- BeCdSi2As4 [No. 82]: DFT-r2SCAN B0 75 GPa
- Mn9Bi8 [No. 187]: DFT-r2SCAN heat of formation 0.00 eV atom⁻¹
- Sc3V11C12 [R-3]: DFT-r2SCAN crystallographic density Dx 5.22 g/cm^3, E_compound − E_competing phases 45 meV per atom, energy of cohesion 6.57 eV atom⁻¹, total density of states (TDOS) at EF 0.36 per eV per atom
- Sm6MoO12 [R-3]: r2SCAN+rVV10 energy of the next band above the CBM at the same k-point, relative to the CBM 0.17 eV, smallest energy separation to the next band among states near the valence band maximum 0.00 eV, effective hole mass mh* along the direction of smallest mass 2.58 m0, largest principal effective mass of holes 8.69 m0, energy separation between the VBM and the opposite-spin valence band edge 0.00 eV, energy separation between the highest and second-highest valence bands at the VBM k-point 0.20 eV
- In3W4Se11 [No. 143]: the study of doping limits (r2SCAN+rVV10, against HSE06's band edges) n-type pinning energy below the CBM 0.30 eV
- tetragonal ZrOS [No. 129]: DFT-HSE06 magnetic moment 0.00 μB per atom
- Pb16HgZr15O48 [No. 1], (110) surface: DFT-r2SCAN γ_surf 0.77 J/m²
- Ca3N2 [No. 2]: DFT-PBEsol heat of formation -0.81 eV atom⁻¹ [measured: Ca3N2 (Ia-3): formation enthalpy -105 kcal/mol (298 K)]
- CaMgAl4O8 [P21/m]: DFT-HSE06 calculated smallest direct gap 7.09 eV, crystallographic density Dx 3.98 g/cm^3, E_compound − E_competing phases 85 meV per atom
- GaHfSe3 [No. 194]: r2SCAN+rVV10 atomic volume 24.9 Å³ per atom
- Rb3BiSe3 [No. 160]: the study of doping limits (r2SCAN+rVV10, against HSE06's band edges) n-type pinning energy below the CBM 0.20 eV
- Cs2GeO3 [No. 63]: DFT-HSE06 atomic volume 22.6 Å³ per atom [measured: Cs2GeO3 (P21/c): volume 22.51 Å³/atom (diffraction)]